{"formula": "SbB2N3", "sg": "Fmm2, orthorhombic", "xc": "r2SCAN+rVV10", "remark": "doubtful", "electronic density of states near the Fermi level (within about 0.2 eV) [states/eV per atom]": 0.125}
{"formula": "WSbBr", "sg": "P-6m2", "xc": "PBE+D3(BJ)", "electronic density of states near the Fermi level (within about 0.2 eV) [states/eV per atom]": 0.741}
{"formula": "delta′-niobium mononitride", "xc": "r2SCAN", "electronic density of states near the Fermi level (within about 0.2 eV) [states/eV per atom]": 0.175, "mean Fermi speed [10⁵ m/s]": 4.578}
{"formula": "CuNiCo2", "sg": "R3m, rhombohedral", "case": "+2.4% biaxial strain in the (10-10) plane", "xc": "AM05", "electronic density of states near the Fermi level (within about 0.2 eV) [states/eV per atom]": 0.925, "mean Fermi speed [10⁵ m/s]": 3.132, "near-EF spin polarization [%]": -60.84, "maximum site-projected spin moment [μB]": 1.599}
{"formula": "CoRuMn2", "sg": "Pmmm, orthorhombic", "case": "on the lattice of Mn2FeCo", "xc": "r2SCAN", "electronic density of states near the Fermi level (within about 0.2 eV) [states/eV per atom]": 0.932, "mean Fermi speed [10⁵ m/s]": 3.203, "near-EF spin polarization [%]": 50.56, "maximum site-projected spin moment [μB]": 2.623}
{"formula": "B20 manganese monosilicide", "xc": "PBE", "electronic density of states near the Fermi level (within about 0.2 eV) [states/eV per atom]": 0.601, "near-EF spin polarization [%]": -55.02, "isotropic shear modulus μ (Hill approximation) [GPa]": 142.9, "Young's modulus E in the Hill approximation [GPa]": 348.4, "elastic modulus C11 [GPa]": 394.7, "elastic modulus C12 [GPa]": 112.9, "expt.": "C11 = 320.4 GPa (cubic B20, single crystal, 34 K, resonant ultrasound spectroscopy), C12 = 85 GPa (B20 cubic, 6.5 K)"}
{"formula": "HfAu2", "sg": "I4/mmm", "xc": "LDA", "electronic density of states near the Fermi level (within about 0.2 eV) [states/eV per atom]": 0.487, "mean Fermi speed [10⁵ m/s]": 3.101}
{"formula": "GaInNAs", "sg": "R3m, rhombohedral", "xc": "WC", "electronic density of states near the Fermi level (within about 0.2 eV) [states/eV per atom]": 0.101}
{"formula": "fcc copper", "case": "at 16 GPa", "xc": "PBEsol", "electronic density of states near the Fermi level (within about 0.2 eV) [states/eV per atom]": 0.281, "mean Fermi speed [10⁵ m/s]": 11.23, "melting point [K]": 1963, "expt.": "Cu (Fm-3m) at ambient pressure: melting point = 1358 K (bulk)"}
{"formula": "S", "sg": "Pbam", "xc": "r2SCAN+rVV10", "electronic density of states near the Fermi level (within about 0.2 eV) [states/eV per atom]": 0.461, "mean Fermi speed [10⁵ m/s]": 7.792}
{"formula": "rock salt titanium mononitride", "xc": "PBEsol", "electronic density of states near the Fermi level (within about 0.2 eV) [states/eV per atom]": 0.401, "mean Fermi speed [10⁵ m/s]": 7.327, "isotropic shear modulus μ (Hill approximation) [GPa]": 199.4, "Young's modulus E in the Hill approximation [GPa]": 489.9, "elastic modulus C11 [GPa]": 640.2, "elastic modulus C12 [GPa]": 131.1, "expt.": "shear modulus = 192 GPa (cubic), Young's modulus = 343 GPa, C11 = 625 GPa (cubic), C12 = 171 GPa (cubic)"}
{"formula": "PtLi2Sb", "sg": "F-43m, cubic", "xc": "PBE", "electronic density of states near the Fermi level (within about 0.2 eV) [states/eV per atom]": 0.298, "mean Fermi speed [10⁵ m/s]": 8.339}
{"formula": "PtSn4", "sg": "Ccce", "case": "-0.75% biaxial strain in the (001) plane", "xc": "AM05", "electronic density of states near the Fermi level (within about 0.2 eV) [states/eV per atom]": 0.294, "strain energy Es [meV/atom]": 1.221, "average in-plane stress (tensile positive) [GPa]": -1.145}
{"formula": "Ge2Si3C3Sn2", "sg": "P3m1, trigonal", "xc": "rSCAN", "electronic density of states near the Fermi level (within about 0.2 eV) [states/eV per atom]": 0.148}
{"formula": "Mg2LaGe2", "sg": "P-3m1, trigonal", "xc": "PBE", "electronic density of states near the Fermi level (within about 0.2 eV) [states/eV per atom]": 0.548}
{"formula": "Nb2WC3", "sg": "P-3m1, trigonal", "case": "+2% biaxial strain in the (0001) plane", "xc": "PBE", "electronic density of states near the Fermi level (within about 0.2 eV) [states/eV per atom]": 0.418, "strain energy Es [meV/atom]": 15.24, "average in-plane stress (tensile positive) [GPa]": 11.11}
{"formula": "HfTiSSe3", "sg": "P3m1", "case": "+1.5% uniaxial strain along [11-20], other dimensions held", "xc": "vdW-DF2", "remark": "doubtful", "electronic density of states near the Fermi level (within about 0.2 eV) [states/eV per atom]": 0.124}
{"formula": "rock-salt TiC", "sg": "Fm-3m", "case": "at 6 GPa", "xc": "LDA", "electronic density of states near the Fermi level (within about 0.2 eV) [states/eV per atom]": 0.152, "mean Fermi speed [10⁵ m/s]": 5.563}
{"formula": "Co2Fe", "sg": "C2/m, monoclinic", "xc": "PW91", "electronic density of states near the Fermi level (within about 0.2 eV) [states/eV per atom]": 0.892, "near-EF spin polarization [%]": -63.53, "maximum site-projected spin moment [μB]": 2.539}
{"formula": "ZrHfCo4Si4", "sg": "C2/m, monoclinic", "case": "+2% biaxial strain in the (010) plane", "xc": "r2SCAN", "electronic density of states near the Fermi level (within about 0.2 eV) [states/eV per atom]": 0.433, "strain energy Es [meV/atom]": 12.11, "average in-plane stress (tensile positive) [GPa]": 7.093}
{"formula": "L12 PdFe3", "xc": "RPBE", "electronic density of states near the Fermi level (within about 0.2 eV) [states/eV per atom]": 1.128, "mean Fermi speed [10⁵ m/s]": 3.050, "near-EF spin polarization [%]": -73.07, "maximum site-projected spin moment [μB]": 2.753}
{"formula": "TaTiCN", "sg": "R3m, rhombohedral", "xc": "PBEsol", "electronic density of states near the Fermi level (within about 0.2 eV) [states/eV per atom]": 0.326, "mean Fermi speed [10⁵ m/s]": 6.807}
{"formula": "fcc nickel", "xc": "PBEsol", "electronic density of states near the Fermi level (within about 0.2 eV) [states/eV per atom]": 1.642, "mean Fermi speed [10⁵ m/s]": 2.913, "near-EF spin polarization [%]": -79.47, "isotropic shear modulus μ (Hill approximation) [GPa]": 109.0, "Young's modulus E in the Hill approximation [GPa]": 281.6, "elastic modulus C11 [GPa]": 315.2, "expt.": "shear modulus = 76 GPa (fcc), Young's modulus = 207 GPa, C11 = 247 GPa (fcc)"}
{"formula": "Bi3Ga2In", "sg": "P3m1, trigonal", "case": "-1.6% biaxial strain in the (0001) plane", "xc": "PBEsol", "electronic density of states near the Fermi level (within about 0.2 eV) [states/eV per atom]": 0.124, "strain energy Es [meV/atom]": 3.963, "average in-plane stress (tensile positive) [GPa]": -1.233}
{"formula": "Ti3WC4", "sg": "R-3m, rhombohedral", "case": "+2% biaxial strain in the (0001) plane", "xc": "PBE", "electronic density of states near the Fermi level (within about 0.2 eV) [states/eV per atom]": 0.286}
{"formula": "Nb2CaBaO6", "sg": "P4/mmm, tetragonal", "case": "-3% biaxial strain in the (001) plane, other dimensions held", "xc": "WC", "electronic density of states near the Fermi level (within about 0.2 eV) [states/eV per atom]": 0.231}
{"formula": "RhRu", "sg": "C2, monoclinic", "case": "at 4 GPa", "xc": "PBE", "electronic density of states near the Fermi level (within about 0.2 eV) [states/eV per atom]": 0.946}
{"formula": "VMoN2", "sg": "P-3m1", "xc": "LDA", "electronic density of states near the Fermi level (within about 0.2 eV) [states/eV per atom]": 0.465, "mean Fermi speed [10⁵ m/s]": 5.002}
{"formula": "NiRuGdSi2", "sg": "I-4m2, tetragonal", "case": "+2.25% uniaxial strain along [001], other dimensions held", "xc": "PBE", "electronic density of states near the Fermi level (within about 0.2 eV) [states/eV per atom]": 0.508, "near-EF spin polarization [%]": 0.27, "maximum site-projected spin moment [μB]": 6.801, "strain energy Es [meV/atom]": 5.229, "longitudinal stress in uniaxial tension (+) or compression (−) [GPa]": 4.609}
{"formula": "Mn2NdSi2", "sg": "I4/mmm, tetragonal", "case": "+2% uniaxial strain along [001]", "xc": "r2SCAN", "electronic density of states near the Fermi level (within about 0.2 eV) [states/eV per atom]": 0.606, "near-EF spin polarization [%]": -28.14, "maximum site-projected spin moment [μB]": 2.672, "expt.": "unstrained Mn2NdSi2 (I4/mmm): ordered moment = 2.83 μB (for Nd, 1.6 K, neutron diffraction)"}
{"formula": "Co2CrGa", "sg": "Fm-3m", "xc": "r2SCAN", "electronic density of states near the Fermi level (within about 0.2 eV) [states/eV per atom]": 0.611, "mean Fermi speed [10⁵ m/s]": 2.254, "near-EF spin polarization [%]": 67.20, "isotropic shear modulus μ (Hill approximation) [GPa]": 93.84, "Young's modulus E in the Hill approximation [GPa]": 245.8, "elastic modulus C11 [GPa]": 270.3}
{"formula": "Al2EuSi2", "sg": "P-3m1, trigonal", "xc": "LDA", "remark": "doubtful", "electronic density of states near the Fermi level (within about 0.2 eV) [states/eV per atom]": 0.230, "near-EF spin polarization [%]": 31.62}